DFT results

famatinite (Cu3SbS4), uniaxially strained by +1% along [100]; r2SCAN; lowest optical phonon at the zone centre (negative if imaginary): 72.37 cm⁻¹
cesium zinc fluoride (Cs3ZnF6) (P-1); PBEsol; lowest optical phonon at the zone centre (negative if imaginary): 32.04 cm⁻¹
magnesium cadmium zinc sulfide (Mg2CdZnS4) (R3m); PET-MAD-S 1.6 (machine-learned potential); lowest optical phonon at the zone centre (negative if imaginary): 66.47 cm⁻¹
titanium sulfide (TiS3) (Cmcm); rVV10; lowest optical phonon at the zone centre (negative if imaginary): 67.32 cm⁻¹
barium tantalum bismuth oxide (BaTaBiO6) (P312); PET-MAD-S 1.6+D3(BJ) (machine-learned potential); lowest optical phonon at the zone centre (negative if imaginary): 77.16 cm⁻¹
NbIrCo2 (P4/mmm); r2SCAN; lowest optical phonon at the zone centre (negative if imaginary): 151.5 cm⁻¹; resistivity from phonons at 300 K (in the basal plane): 11.39 μΩ cm; resistivity from phonons at 300 K (along c): 9.593 μΩ cm; electron-phonon coupling constant λ: 0.214; electrons' mean free path at 300 K: 12.72 nm
InB3N2Sb2 (P-4m2); HSE06; lowest optical phonon at the zone centre (negative if imaginary): -550.8 cm⁻¹
intermetallic TiFeMo (Imma); r2SCAN; lowest optical phonon at the zone centre (negative if imaginary): 100.7 cm⁻¹
intermetallic Pt3Rh (Pm-3m); LDA; lowest optical phonon at the zone centre (negative if imaginary): 135.8 cm⁻¹
nickel selenide (NiSe2) (P-3m1), -2.4% biaxial strain parallel to (0001); r²SCAN+D3(BJ); lowest optical phonon at the zone centre (negative if imaginary): 144.7 cm⁻¹
AgGaSe2 (P-4m2); PBEsol; lowest optical phonon at the zone centre (negative if imaginary): 37.84 cm⁻¹
wurtzite InAs (P63mc), +1% uniaxial strain along [11-20]; PET-MAD-S 1.6 (machine-learned potential); lowest optical phonon at the zone centre (negative if imaginary): 47.94 cm⁻¹
intermetallic Ag5Y (P4/mmm); MACE-MPA-0 (machine-learned potential); lowest optical phonon at the zone centre (negative if imaginary): 66.84 cm⁻¹
strontium titanium oxide (Sr4Ti3O10) (I4/mmm), ε_biax = +1% in the (001) plane, all other strains zero; r²SCAN+D3(BJ); lowest optical phonon at the zone centre (negative if imaginary): -85.06 cm⁻¹; mean electronic relative permittivity: 5.091; long-wavelength refractive index (mean over directions): 2.256; birefringence (extraordinary less ordinary index): -0.032 [measured: unstrained Sr4Ti3O10 (I4/mmm): electronic permittivity = 4.7 (powder, infrared reflectivity fit)]
barium calcium sulfide (BaCaS2) (R-3m), ε_biax = +1.6% in the (0001) plane, all other strains zero; WC; lowest optical phonon at the zone centre (negative if imaginary): 105.5 cm⁻¹
Rb2H2S (C2/c), same cell size and shape as K2H2S; r2SCAN; lowest optical phonon at the zone centre (negative if imaginary): 35.45 cm⁻¹; mean electronic relative permittivity: 3.303; long-wavelength refractive index (mean over directions): 1.817
titanium cobalt silicide (TiCoSi) (P4/nmm); HSE06; lowest optical phonon at the zone centre (negative if imaginary): 177.0 cm⁻¹
indium gallium aluminum antimonide (InGa2Al3Sb6) (P3m1), at p = 2 GPa; MACE-MPA-0 (machine-learned potential); lowest optical phonon at the zone centre (negative if imaginary): 27.03 cm⁻¹
intermetallic RuIn2 (Fddd), at p = 3 GPa; PET-MAD-S 1.6 (machine-learned potential); lowest optical phonon at the zone centre (negative if imaginary): 58.98 cm⁻¹
intermetallic InYSn2 (P4/mmm); HSE06; lowest optical phonon at the zone centre (negative if imaginary): 61.59 cm⁻¹
CuAg2SbTe4 (I-42m), uniaxially strained by +2% along [100]; LDA; lowest optical phonon at the zone centre (negative if imaginary): 38.69 cm⁻¹
Hg2Cd3SSe4 (R3m); r2SCAN; lowest optical phonon at the zone centre (negative if imaginary): 17.75 cm⁻¹
calcium mercury zinc selenide (Ca2HgZnSe4) (R3m), same cell size and shape as Ca2HgZnS4; PBEsol; lowest optical phonon at the zone centre (negative if imaginary): -48.44 cm⁻¹
Li2HfP2 (P-3m1); HSE03; lowest optical phonon at the zone centre (negative if imaginary): 149.4 cm⁻¹
SnCa2GeSe4 (P2/m), -0.75% biaxial strain parallel to (001); PBEsol; lowest optical phonon at the zone centre (negative if imaginary): 42.80 cm⁻¹
intermetallic ScCuPb (F-43m), same cell size and shape as ScAuPb; LDA; lowest optical phonon at the zone centre (negative if imaginary): 132.4 cm⁻¹
zinc blende GaSb, strained +2.4% in shear between [001] and [110]; rev-vdW-DF2; lowest optical phonon at the zone centre (negative if imaginary): 210.7 cm⁻¹
Mo2SSeTe2 (Pm); r²SCAN+rVV10; lowest optical phonon at the zone centre (negative if imaginary): 106.5 cm⁻¹
Cu2ZnI4 (I-42m); LDA; lowest optical phonon at the zone centre (negative if imaginary): 53.57 cm⁻¹
Hf2S3Te (P3m1); r²SCAN+rVV10; lowest optical phonon at the zone centre (negative if imaginary): 21.38 cm⁻¹
AlGaS2Se (Cm); LDA; lowest optical phonon at the zone centre (negative if imaginary): 87.80 cm⁻¹
AlGa3P2As2 (Fmm2), strained +1.8% in shear between [010] and [001]; PBEsol; lowest optical phonon at the zone centre (negative if imaginary): 88.47 cm⁻¹